Simulation summary

compound; symmetry; system; method; remark; result; expt.
In₅AsSb₄; I4̄m2; -; PBE; -; calculated bandgap energy 0.0 eV; -
In₄Te₃; R3̄m; arsenic on the indium site (next to 6 Te), 1 in 16; PET-MAD-S 1.6 (machine-learned potential); -; ΔE_sub 1.1 eV; -
3R-WS₂; -; two-dimensional structure, 3 layers; rSCAN; -; calculated bandgap energy 1.3 eV; WS2 (R3m): optical gap 1.95 eV (film, 1 layer, 295 K, micro-photoluminescence peak)
α-Ga₂O₃; R3̄c; (0001) surface, 4.5 Å film; PBEsol+D3(BJ); doubtful: it includes the strain energy of another functional's geometry; surface energy γ 2.0 J/m²; -
Ir; -; neutral carbon in an interstitial position, 27-atom cell, from the pure elements; LAK; doubtful: it includes the strain energy of another functional's geometry; formation energy 3.6 eV; -
Zr3CN2; P-3m1; (10-10) surface, 8.5 Å film; PET-OMat-S (machine-learned potential); -; surface energy γ 2.5 J/m²; -
Zn₂SSe; C222; neutral selenium-site vacancy, under +0.75% of biaxial strain in the (110) plane ({100} on the underlying cubic axes), 32-atom cell, from the pure elements; PBEsol; doubtful: it includes the strain energy of another functional's geometry; formation energy 3.7 eV; -
Si₃Ge₅; P4̄3m; -; MACE-MPA-0 (machine-learned potential); -; average volume per atom 22 Å³/atom; -
Si₂CGe; I4̄2d; (110) surface, 8.8 Å film; LAK; -; electron affinity 4.8 eV; -
Ba₂CaB₂O₆; C2/m; (100) surface, 8.4 Å film; PBEsol; -; electron affinity 1.1 eV; -
MgO; R-3m; -; PBEsol; -; "calculated largest spacing between adjacent energy levels near the Fermi level 4.034 eV; calculated energy gap between occupied and unoccupied states 4.034 eV"; MgO (Fm-3m): band gap 7.7 eV (approximate)
B4 MgSe; -; (101̄0) surface, 7.3 Å film; RPBE+D3; -; electron affinity 3.5 eV; -
L11 PtAg; -; lithium on the silver site, 12.5% Li; r2SCAN; -; DOS near EF (about ±0.4 eV) 0.398 states/eV per atom; -
SnS₂; Fd3̄m; -; LDA; -; heat of formation -0.5 eV atom⁻¹; SnS2 (trigonal, P-3m1): formation enthalpy -168 kJ/mol
L10 FePd; -; -; PBEsol; -; magnetic moment 1.6 μB/atom; FePd (alloy, Fm-3m): saturation moment per atom 1.685 μB (magnetic induction)
cubic SrF₂; Fm3̄m; indium on the strontium site, 1 in 8; PBEsol; -; "net μ_spin per cell 1 μ_B; largest local magnetic moment (spin contribution) 0.288 μ_B"; -
C16 Zr₂Fe; -; (101) surface, 10.4 Å film; BLYP; -; work function 2.8 eV; -
In₂NP; P3m1; oxygen on the nitrogen site, 1 in 9; PBE; doubtful; ΔE_sub -2.6 eV; -
NiAgIn; P3m1; -; LDA; -; DOS near EF (about ±0.2 eV) 0.506 states/eV per atom; -
Al2S3; R-3c; (10-10) surface, 7.0 Å film; LDA; -; ionization potential 6.1 eV; -
fcc NbH₂; -; neutral niobium-site vacancy, 48-atom cell; r2SCAN; -; "average outward displacement of the defect's nearest neighbors -0.012 angstrom; maximum host-atom displacement 0.012 angstrom"; -
Ba3TaTi2O9; P2/m; Bi substituting for Ti, 1 in 4; r2SCAN; doubtful; DOS near EF (about ±0.4 eV) 0.154 states/eV per atom; -
Ta₃Ge₅Si; C2; -; PBE; -; heat of formation -0.3 eV atom⁻¹; -
FeGa₃; P4₂/mnm; (001) surface, 6.6 Å film; PBE; doubtful; "average nearest-neighbor distance ⟨dNN⟩ 2.407 angstrom; distance between the top and bottom atomic planes of the slab 6.299 angstrom; shortest nearest-neighbor distance 2.294 angstrom"; -